Computed values

Task: estimate the DFT-PBE result for Co$_3$Pt$_2$Fe$_2$ [I4/mmm, tetragonal] (+3% (100) biaxial strain) (remark: doubtful).
Answer: strain-induced change in total energy 24.44 meV atom⁻¹

Task: estimate the DFT-PBE result for WHf4C5 [R-3m].
Answer: volume 11.9 Å³ per atom

Q: What does LDA (VWN)+SOC give for YGa2N3 [P-3m1] (on the lattice of YSc2N3)?
A: The calculated direct gap E$_g$,dir is 0.817 eV.

Task: estimate the DFT-PBEsol result for TiMnSrSe$_4$ [Imma, orthorhombic] (-1.5% (001) biaxial strain).
Answer: volume 24.6 Å³ per atom

Q: What does DFT-PBE give for Ti$_2$CN [Cm, monoclinic] (remark: doubtful: it includes the strain energy of another functional's geometry)?
A: The E$_{form}$ is -1.35 eV atom⁻¹.

Q: What does revTPSS give for HfAl$_2$BaO$_6$ [P4/mmm, tetragonal] (under 2.5 GPa pressure) (remark: doubtful)?
A: The hole effective mass m$_h$* harmonically averaged over directions is 1.823 m₀.

Q: What does DFT-PBE give for NbTiO$_4$ [Pca2$_1$, orthorhombic] (-1.2% (100) biaxial strain)?
A: The calculated energy band gap is 0.00 eV.

When AgTi (P4/mmm) is measured, the volume is 17.17 Å³/atom (diffraction).
Task: estimate the EAM (force field) result for AgTi [Pm$\bar{3}$m, cubic].
Answer: volume 17.9 Å³ per atom